ScBN2 [Pmm2]; optB88-vdW; calculated minimum direct energy gap 0.379 eV
ordered Zn0.5Cd0.5Sc2Se4 [C2], on the lattice of ZnCdIn4Se8; PBE; calculated minimum direct energy gap 1.897 eV
HFeO2 [P-1]; PBEsol+U; calculated E_gap 2.05 eV
In2NAs [P3m1]; PBEsol; electronic density of states near the Fermi level (within about 0.2 eV) 0.190 states/eV per atom; Fermi-surface average of vF 3.888 10⁵ m/s
PdIrGeSi [Pm]; SevenNet-0 (machine-learned potential); bulk elastic modulus 140 GPa
A15 Ti3Ir, -1% biaxial strain in the (111) plane; MACE-MPA-0 (machine-learned potential); volume 15.3 Å³ per atom; vs experiment: unstrained Ti3Ir (Pm-3n): volume 15.71 Å³/atom (diffraction)
Ag3AsSe3 [R3c]; PET-OMAD-S (machine-learned potential); volume 22.2 Å³ per atom; vs experiment: volume 23.06 Å³/atom (diffraction)
Ga [I-43d], +1% biaxial strain in the (111) plane, other dimensions held; r2SCAN; electronic density of states near the Fermi level (within about 0.2 eV) 0.378 states/eV per atom; total energy per atom referenced to zero strain 0.717 meV/atom; average of the two in-plane principal stresses (tension taken as positive) 1.231 GPa
MnB2 [P6/mmm]; SevenNet-l3i5 (machine-learned potential); volume 7.5 Å³ per atom; vs experiment: volume 7.92 Å³/atom (diffraction)
GeSb2Se4, two-dimensional structure, -1.5% biaxial strain in its plane; rev-vdW-DF2 (remark: doubtful); conduction band minimum below the vacuum level 5.47 eV
ordered Ga0.75In0.25P [R3m]; LDA; volume 21.0 Å³ per atom
MgZnO2 [P3m1], -0.5% uniaxial strain along [1-100]; PBE (remark: without LO-TO splitting); highest-frequency Γ mode without LO–TO splitting 517 cm-1
Al3As2Sb [Cm], +1% biaxial strain in the (001) plane; PBEsol; me* 0.34 m0
ordered Sn0.75Ge0.25O2 [C2/m]; PET-OMat-S (machine-learned potential); volume 11.9 Å³ per atom
AlH3 [R-3c], +1% uniaxial strain along [0001]; PBE (remark: without LO-TO splitting); highest-frequency Γ mode without LO–TO splitting 1974 cm-1
ordered In0.5Ga0.5Se [P63mc]; PBE+D3(BJ); lattice parameter a 3.890 Å; c 16.38 Å; mass per unit volume 5.299 g/cm3; mean nearest-neighbor separation 2.569 Å; shortest Ga–neighbor distance in the first coordination shell 2.517 Å; longest Ga–X distance (X = first-shell neighbor) 2.616 Å
SnSi5C6 [Cm], +2.4% biaxial strain in the (001) plane; PET-OMAD-S (machine-learned potential); total energy per atom referenced to zero strain 14.71 meV/atom; average of the two in-plane principal stresses (tension taken as positive) 8.488 GPa
FeCo3 [P4/mmm]; r2SCAN; ΔHf -0.02 eV atom⁻¹
ordered W0.5Mo0.5O3 [P4/mmm]; PBE (remark: doubtful: the gap is so narrow that the bands may be inverted); me* 0.22 m0
ordered ZrSi0.5Ge0.5 [Pmmm]; LDA; electronic density of states near the Fermi level (within about 0.2 eV) 0.426 states/eV per atom
WS2 [P63/mmc]; PBE0@PBE; calculated E_gap 1.99 eV; vs experiment: band gap 1.4 eV (layered van der Waals crystal, 300 K, ionic liquid-gated ambipolar transistor transfer curves)
elpasolite Cs2LiLaI6; PBE; calculated E_gap 3.01 eV
CsCl-type RuSi; PBEsol; volume 12.3 Å³ per atom
PbZrO3 [P4mm], +1.5% biaxial strain in the (100) plane, other dimensions held; PBE; calculated minimum direct energy gap 2.721 eV
AuGaSSe [R3m]; PBE; volume 19.3 Å³ per atom
ordered Cd0.5Zn0.5SnO3 [R3], +2% biaxial strain in the (10-10) plane; MACE-MPA-0+D3(BJ) (machine-learned potential); volume 12.7 Å³ per atom
LiInTe2 [P3m1], +1.5% biaxial strain in the (0001) plane; PBE; volume 35.1 Å³ per atom
Ba2F3Cl [R3m]; SevenNet-0 (machine-learned potential); ΔHf -3.54 eV atom⁻¹
TiMoSe2S2 [P-6m2], -1% biaxial strain in the (0001) plane; GFN1-xTB (tight binding) (remark: doubtful: it relaxed to a cell whose proportions differ from the given one's by over 8%); total energy per atom referenced to zero strain 1.634 meV/atom; average of the two in-plane principal stresses (tension taken as positive) -1.526 GPa
HfVN2 [P4/mmm], -1.2% uniaxial strain along [100]; LDA (remark: not the ground state); total magnetic moment per atom 0.07 μ_B/atom
ordered Sr0.5Ca0.5SnO3 [I-42m]; PBEsol (remark: doubtful: it includes the strain energy of another functional's geometry); ΔHf -2.32 eV atom⁻¹
Hf3Zr5N8 [P-6m2], +1.5% uniaxial strain along [0001]; PET-OMAD-S (machine-learned potential); volume 11.7 Å³ per atom